DFT results

## SnGe (F-43m), -3% biaxial strain in the (001) plane
GFN1-xTB (tight binding) results
remark: without LO-TO splitting
highest Γ-point phonon frequency: 240 cm⁻¹

## NiCu (No. 43)
DFT (LDA) results
remark: doubtful: it includes the strain energy of another functional's geometry
relative energy E_rel (reference: P-6m2 ordering): 16.99 meV atom⁻¹

## MgZnO2 (No. 160), under an applied pressure of 4 GPa
DFT-PBEsol results
length of lattice vector a: 3.201 Å
length of lattice vector c: 31.21 Å
volumetric mass density: 4.376 g/cm^3
average nearest-neighbor distance: 1.954 Å
distance from oxygen to the closest atom in its first coordination shell: 1.946 Å
d_max from O to its first coordination shell: 1.964 Å

## In2Ga3AlN6 (No. 156)
DFT-PBEsol results
E_form: -0.46 eV per atom

## VNb (No. 11)
PET-OMat-S (machine-learned potential) results
lowest q = 0 optical phonon frequency ν_opt (minus sign if imaginary): 99.76 cm⁻¹

## Ru2NiCo (R-3m)
PET-OMat-S (machine-learned potential) results
remark: without LO-TO splitting
highest Γ-point phonon frequency: 244 cm⁻¹

## Ta2VC3 (No. 71)
DFT-r2SCAN results
density of states within about 0.2 eV of the Fermi energy: 0.424 states/eV per atom

## Zr2TiSnTe8 (No. 10)
DFT (LDA) results
remark: doubtful: it includes the strain energy of another functional's geometry
E_form: -0.61 eV per atom

## SrAl2NbO6 (No. 121)
SevenNet-l3i5 (machine-learned potential) results
remark: without LO-TO splitting
highest Γ-point phonon frequency: 708 cm⁻¹

## wurtzite MgTe, (10-10) in-plane biaxial strain of +3%
DFT-HSE06 results
calculated band-gap energy: 2.93 eV
measured: unstrained MgTe (β, wurtzite, P63mc): band gap = 3.49 eV (direct)

## CoCuAl2 (No. 10)
revPBE results
density of states within about 0.2 eV of the Fermi energy: 0.554 states/eV per atom
average Fermi velocity: 4.213 10⁵ m/s

## P2Se3 (P21/c), +1.2% uniaxial strain along [100]
PBE+D3(BJ) results
E(ε) − E(0): 0.487 meV atom⁻¹
applied uniaxial stress (σ > 0 for tension): 0.749 GPa

## W2MoReS8 (No. 25)
GFN1-xTB (tight binding) results
remark: doubtful: it relaxed to a cell whose proportions differ from the given one's by over 8%
lowest q = 0 optical phonon frequency ν_opt (minus sign if imaginary): 20.79 cm⁻¹

## TaNbP2 (No. 187)
DFT-PBEsol results
bulk elastic modulus: 193 GPa

## Ca2ZrSnO6 (No. 123)
HSE06@PBE results
calculated min. direct gap: 4.897 eV

## Mg2CdZnO4 (Pm)
PBEsol+D3 results
remark: doubtful: it includes the strain energy of another functional's geometry
E_form: -2.00 eV per atom

## La3TiAl2O9 (No. 123), uniaxial strain ε = -1% along [110]
PET-OMat-S (machine-learned potential) results
E(ε) − E(0): 0.984 meV atom⁻¹
applied uniaxial stress (σ > 0 for tension): -2.755 GPa

## CuAu-ordered GaAlAs2 (P-4m2)
DFT-PBE results
lowest q = 0 optical phonon frequency ν_opt (minus sign if imaginary): 87.24 cm⁻¹

## gamma-Nb4N3 (I4/mmm), +3% biaxial strain in the (001) plane
DFT-r2SCAN results
calculated band-gap energy: 0.00 eV
measured: unstrained NbN0.75 (alloy): band gap = 0 eV (metallic, no gap)

## TaNb2CN2 (No. 187), (0001) in-plane biaxial strain of +4.5%
DFT-r2SCAN results
density of states within about 0.2 eV of the Fermi energy: 0.432 states/eV per atom

## SnSi3Ge4 (Cm)
GFN1-xTB (tight binding) results
density of states within about 0.2 eV of the Fermi energy: 0.069 states/eV per atom

## MnTe (Fm-3m), spins ferromagnetic
DFT-HSE06 results
calculated band-gap energy: 0.00 eV
measured: MnTe (NiAs type, P63/mmc): band gap = 1.3 eV

## SnZnSSe (No. 187)
rev-vdW-DF2 results
length of lattice vector a: 3.883 Å
length of lattice vector c: 17.77 Å
volumetric mass density: 4.226 g/cm^3
average nearest-neighbor distance: 2.497 Å

## TaW2SnSe3S5 (P3m1), +1.6% biaxial strain in the (0001) plane
rev-vdW-DF2 results
remark: doubtful: the result may owe much to the strain of another method's geometry
density of states within about 0.4 eV of the Fermi energy: 0.319 states/eV per atom

## SiGe (P63/mmc)
SCAN results
remark: doubtful: it includes the strain energy of another functional's geometry
E_form: 0.44 eV per atom

## ScY2AlO6 (No. 187)
DFT-r2SCAN results
V/N: 12.7 Å3/atom

## TiWZn6 (P4/mmm), +3% biaxial strain in the (001) plane
vdW-DF2 results
V/N: 15.8 Å3/atom

## Li2MgSi2O6 (R-3)
PBE+D4 results
remark: doubtful: it includes the strain energy of another functional's geometry
E_form: -2.46 eV per atom

## β-Ge3N4 (No. 176), (0001) in-plane biaxial strain of -3.6%
DFT-PBEsol results
E(ε) − E(0): 41.56 meV atom⁻¹
mean in-plane stress σ_∥ (positive = tensile): -15.21 GPa

## HfPtSe4 (No. 12)
PBE+D3(BJ) results
V/N: 22.7 Å3/atom

## GaS (No. 160)
PBE+D3(BJ) results
V/N: 21.4 Å3/atom
measured: GaS (P63/mmc): volume = 21.57 Å³/atom (diffraction)

## RbFeH4 (No. 123)
DFT-PBEsol results
remark: not the ground state
calculated band-gap energy: 0.00 eV